Task: estimate the SCAN+rVV10 result for K2CdGeS4 (space group No. 82).
Answer: computed band gap Eg 2.67 eV

Task: estimate the HSE06 result for the Ta-Ag-Cu compound TaAgCu2 (space group No. 225) (remark: doubtful: it includes the strain energy of another functional's geometry).
Answer: enthalpy of formation 0.28 eV per atom

Q: What does r2SCAN+D3(BJ) give for the sodium lanthanum tin oxide NaLaSnO4 (space group No. 129)?
A: The enthalpy of formation is -2.51 eV per atom.

Task: estimate the HSEsol result for the indium gallium aluminum antimonide InGa4AlSb6 (space group No. 156) (under uniaxial strain of -1.5% in the [11-20] direction).
Answer: computed minimum direct band gap 0.347 eV

Task: estimate the MACE-MPA-0 (machine-learned potential) result for TaSi3C4 (space group No. 156).
Answer: stiffness matrix element C44 78.17 GPa, ν_VRH 0.276, polycrystalline P-wave velocity 7.753 km s⁻¹, transverse wave speed cT in a polycrystalline solid 4.314 km s⁻¹ and Debye temperature from elastic constants 633.3 K

Q: What does bond-order (force field) give for CdZn2Te3 (space group Cc) (+1.5% biaxial strain in the (001) plane)?
A: The atomic volume is 30.0 A^3/atom.

Task: estimate the HSE06 result for the La-Pd-Ni-Zn compound LaPdNiZn (space group No. 160).
Answer: enthalpy of formation -0.61 eV per atom

Q: What does TPSS give for the Pt-Cu compound PtCu3 (space group No. 221)?
A: The enthalpy of formation is -0.14 eV per atom.
As measured, PtCu3 (Pm-3m) has a formation enthalpy of -43.19 kJ/mol (powder, direct synthesis calorimetry).

Q: What does rVV10 give for TiPtS2Se2 (space group No. 164)?
A: The electronic density of states near the Fermi level (within about 0.2 eV) is 0.403 states/eV per atom.

Q: What does r2SCAN give for Sr2SnSiO6 (space group No. 4)?
A: The direction-averaged hole mass mh (harmonic mean) is 3.100 m_e and the highest zone-center phonon frequency of the computed cell is 995.0 cm-1.

Task: estimate the PET-OMAD-S (machine-learned potential) result for cristobalite-type boron orthophosphate (space group No. 82) (at 12 gigapascals).
Answer: stiffness matrix element C44 94.51 GPa, ν_VRH 0.222, polycrystalline P-wave velocity 7.728 km s⁻¹, transverse wave speed cT in a polycrystalline solid 4.621 km s⁻¹ and Debye temperature from elastic constants 731.1 K

Q: What does HSE06 give for the strontium magnesium zinc germanide SrMgZn2Ge2 (space group No. 164) (under biaxial strain of -1.6% in the (0001) plane)?
A: The computed band gap Eg is 0.00 eV.

Q: What does PBEsol give for the Ca-Au-Cu compound CaAuCu4 (space group No. 216)?
A: The bulk modulus B is 115 GPa.

Q: What does r2SCAN+D3(BJ) give for ZrHfSe2Te2 (space group No. 10)?
A: The enthalpy of formation is -1.28 eV per atom.

Task: estimate the GW (G0W0 from r2SCAN) result for yttrium orthoniobate (space group No. 13).
Answer: computed minimum direct band gap 5.548 eV
Experiment gives YNbO4 (C2/c) a band gap of 4.1 eV.

Q: What does r2SCAN+D4 give for MgK2ZnH5F (space group No. 107)?
A: The static dielectric constant κ is 10.6.